| Crystal | Space group | experimental value | Theory | Remark | Result |
|---|---|---|---|---|---|
| Cs₂CrO₄ | Pnma, orthorhombic | a = 8.363, b = 6.226, c = 11.135 Å (diffraction, on the paper's own axes) | r2SCAN+rVV10 | - | length of lattice vector a 8.364 Å; cell parameter along the b axis 6.218 Å; c 11.065 Å |
| GdAl₂ | Fd3̄m, cubic | a = 7.9 Å (powder) | PBE0 | - | length of lattice vector a 7.898 Å |
| vacancy-ordered double perovskite Cs₂TeBr₆ | - | a = 10.869 Å (powder, synchrotron X-ray diffraction) | BLYP | - | length of lattice vector a 11.753 Å |
| body-centered cubic Ag₃PO₄ | - | a = 6.01 Å (H2_1, diffraction) | rev-vdW-DF2 | - | length of lattice vector a 6.038 Å |
| marcasite-type RuP₂ | Pnnm, orthorhombic | a = 5.117, b = 5.891, c = 2.871 Å (diffraction, on the paper's own axes) | r2SCAN+rVV10 | - | length of lattice vector a 5.110 Å; cell parameter along the b axis 5.892 Å; c 2.887 Å |
| cubic UN | - | a = 4.88 Å (face-centred cubic) | AM05 | - | length of lattice vector a 4.796 Å |
| calcite-type MgCO₃ | - | a = 4.633, c = 15.013 Å (magnesite, single crystal, X-ray diffraction) | HSE06+D3 | - | length of lattice vector a 4.609 Å; c 14.887 Å |
| HoVO₄ | I4₁/amd, tetragonal | a = 7.121, c = 6.293 Å (diffraction) | DFT-PBEsol | - | length of lattice vector a 7.077 Å; c 6.210 Å |
| zinc-blende AlP | F-43m | a = 5.42 Å (zinc blende) | DFT-HSE06 | - | length of lattice vector a 5.479 Å |
| Hg₃Se₂Br₂ | C2/m, monoclinic | a = 17.529, b = 9.408, c = 9.775 Å (on the paper's own axes) | revTPSS | - | length of lattice vector a 17.757 Å; cell parameter along the b axis 9.553 Å; c 9.967 Å; unit cell parameter beta 90.78 deg |
| BaFeSi₄O₁₀ | P4/ncc, tetragonal | a = 7.495, c = 16.05 Å (gillespite, X-ray diffraction) | RPBE | - | length of lattice vector a 7.648 Å; c 16.751 Å |
| post-perovskite CaPtO₃ | - | a = 3.126, b = 9.92, c = 7.351 Å (on the paper's own axes) | DFT-HSE06 | - | length of lattice vector a 3.120 Å; cell parameter along the b axis 9.947 Å; c 7.314 Å |
| K₄Ge(P₂S₆)₂ | C2/c, monoclinic | - | r2SCAN-L | - | length of lattice vector a 12.215 Å; cell parameter along the b axis 7.873 Å; c 23.343 Å; unit cell parameter beta 100.21 deg |
| A15 V3Ir | Pm-3n | a = 4.785 Å (Cr3Si type) | B3LYP | - | length of lattice vector a 4.780 Å |
| orthorhombic CuGeO₃ | - | a = 4.81, b = 8.47, c = 2.941 Å (orthorhombic uniform (undistorted) phase, 300 K, Pbmm setting, diffraction, on the paper's own axes) | B3LYP | - | length of lattice vector a 9.384 Å; cell parameter along the b axis 2.971 Å; c 5.095 Å |
| Ba₄B₁₁O₂₀F | Cmc2₁, orthorhombic | a = 18.811, b = 10.715, c = 8.603 Å (296 K, diffraction, on the paper's own axes) | DFT-r2SCAN | - | length of lattice vector a 18.843 Å; cell parameter along the b axis 10.728 Å; c 8.652 Å |
| GaCl₃ | C2/m, monoclinic | - | LAK | - | length of lattice vector a 11.985 Å; cell parameter along the b axis 6.745 Å; c 6.916 Å; unit cell parameter beta 124.75 deg |
| ZrSeS | P3m1, trigonal | - | r2SCAN+D3 | - | length of lattice vector a 3.728 Å; c 6.014 Å |
| ZnMoO₄ | P1̄, triclinic | - | r2SCAN0 | - | length of lattice vector a 6.924 Å; cell parameter along the b axis 8.310 Å; c 9.662 Å; interaxial angle alpha 96.61 deg; unit cell parameter beta 106.99 deg; angle between the a and b axes 101.77 deg |
| pyrite-type MnSe₂ | - | a = 6.42 Å (pyrite) | PBE0 | - | length of lattice vector a 6.454 Å |
| Mn₄Nb₂O₉ | P3̄c1, trigonal | a = 5.335, c = 14.32 Å (Nb2Mn4O9 type) | PBE+D3 | D3 may have made this false | length of lattice vector a 5.293 Å; c 14.319 Å |
| LaTe3 | Cmcm | a = 4.405, c = 4.42 Å (on the paper's own axes) | r2SCANh | - | length of lattice vector a 4.446 Å; cell parameter along the b axis 27.066 Å; c 4.416 Å |
| L21 Ni₂MnIn | - | a = 6.07 Å (Cu2MnAl type) | PBE0 | - | length of lattice vector a 6.112 Å |
| Re₂C | P6₃/mmc, hexagonal | a = 2.842, c = 9.858 Å (powder XRD) | r2SCAN0 | - | length of lattice vector a 2.829 Å; c 9.758 Å |